{"compound": "hexagonal Sm3Lu3MoTe2", "space_group": "P-62m", "method": "GGA-PBEsol", "remark": "4f moments left out", "net spin moment [μ_B/atom]": 0.00}
{"compound": "cubic TlMnF3 (thallium manganese fluoride)", "space_group": "Pm-3m", "method": "r²SCAN+U", "net spin moment [μ_B/atom]": 0.00}
{"compound": "Mn4Pt3ThO12", "space_group": "Im-3", "method": "r²SCAN", "largest site-resolved magnetic moment [Bohr magnetons]": 3.24, "magnetisation μ_0M [T]": 0.77, "unsigned degree of spin polarisation at E_F [%]": 100, "lowest energy among non-FM spin configurations, referenced to FM [meV per magnetic atom]": 42}
{"compound": "SmAu2Ge2", "space_group": "P21/m", "method": "r²SCAN", "formation enthalpy [eV atom⁻¹]": -0.56}
{"compound": "monoclinic Hg3Cd2O4", "space_group": "C2/m", "method": "r²SCAN", "theoretical band-gap energy [eV]": 0.90}
{"compound": "K2IrTlH6", "space_group": "Fm-3m", "method": "HSE", "theoretical minimum direct band gap [eV]": 2.59}
{"compound": "tetragonal Li2CrF6", "space_group": "P4_2/mnm", "method": "r²SCAN+rVV10", "ρ_calc [g/cm^3]": 3.32, "formation energy with respect to competing phases [meV per atom]": -59, "cohesive energy of the solid [eV atom⁻¹]": 4.39}
{"compound": "monoclinic CaMoO3", "space_group": "P2_1/c", "method": "a study of an altermagnet's splitting in HSE06 (with r²SCAN+U's k-mesh correction)", "average altermagnetic spin splitting (HSE06) [eV]": 0.063}
{"compound": "rhombohedral LiMnCl3", "space_group": "R3c", "method": "r²SCAN+U", "largest site-resolved magnetic moment [Bohr magnetons]": 4.48, "magnetisation μ_0M [T]": 0.00, "lowest energy among non-FM spin configurations, referenced to FM [meV per magnetic atom]": -25.2}
{"compound": "tetragonal Tl2AlF5", "space_group": "P4/mmm", "experimental value": "Tl2AlF5 (Cmcm): volume = 19.32 Å³/atom (diffraction)", "method": "r²SCAN", "atomic volume [Å3/atom]": 15.6}
{"compound": "Na2Se", "space_group": "P4/nmm", "system": "no spin", "experimental value": "Na2Se (Fm-3m): volume = 26.31 Å³/atom (diffraction)", "method": "GGA-PBE", "atomic volume [Å3/atom]": 25.1}
{"compound": "VPt2Zn", "space_group": "I4/mmm", "method": "r²SCAN", "formation enthalpy [eV atom⁻¹]": -0.61}